DFT results

PBEsol+SOC run on MoAs2 in Pa-3 finished: net magnetic moment μ = 0.68 μ_B/atom
HSE06 hybrid DFT run on FeC2N2S2 in C2/m, [100] axis strained uniaxially by +1.5% (remark: not the ground state) finished: net magnetic moment μ = 0.57 μ_B/atom
DFT (PBEsol) run on NiPtCu2 in C2/m finished: net magnetic moment μ = 0.04 μ_B/atom
v2-sregTM run on defect chalcopyrite MnGa2Se4, -1.2% (001) biaxial strain finished: net magnetic moment μ = 0.71 μ_B/atom
PBEsol+U run on Gd3GaO6 in R3 finished: net magnetic moment μ = 2.10 μ_B/atom
DFT (PBEsol) run on ReWCr10 in C2/m (remark: doubtful: it relaxed to a cell whose proportions differ from the given one's by over 8%) finished: net magnetic moment μ = 0.01 μ_B/atom
DFT (PBEsol) run on SrRuO3 in I4/mcm, +2% uniaxial strain along [001], other dimensions held finished: net magnetic moment μ = 0.34 μ_B/atom [measured: unstrained SrRuO3 (orthorhombic): saturation moment per atom = 0.28 μB (low temperature)]
HSE06 hybrid DFT run on Fe5Ni in P4/mmm, +1.5% uniaxial strain along [001] (remark: not the ground state) finished: net magnetic moment μ = 2.64 μ_B/atom
r2SCAN meta-GGA run on ZrMnAu4 in C2/m finished: net magnetic moment μ = 0.74 μ_B/atom
r²SCAN+rVV10 run on Sr2MnO2Cl2 in I4/mmm, +1.6% uniaxial strain along [001] finished: net magnetic moment μ = 0.71 μ_B/atom
PBEsol+SOC run on Y4VP2Se in P2/m finished: net magnetic moment μ = 0.49 μ_B/atom
HSE06 hybrid DFT run on Fe2CuAl3 in P4/mmm, [110] axis strained uniaxially by +1.5% (remark: doubtful: a missing or small moment may come from starting with too little spin, or none) finished: net magnetic moment μ = 0.00 μ_B/atom
optB86b-vdW run on Au2TiAl in P4/mmm finished: net magnetic moment μ = 0.18 μ_B/atom
DFT-LDA run on Fe3MnB2 in Fmm2 finished: net magnetic moment μ = 0.99 μ_B/atom
PBEsol+SOC run on Sr2Fe2MnCoSi4 in C222 finished: net magnetic moment μ = 0.18 μ_B/atom
rMS-RPBEl run on YCo4Ga in F-43m, -3% uniaxial strain along [001], other dimensions held finished: net magnetic moment μ = 0.71 μ_B/atom [measured: unstrained YCo4Ga (alloy, P6/mmm): saturation moment per atom = 0.7167 μB (4 K, magnetisation to 9 T)]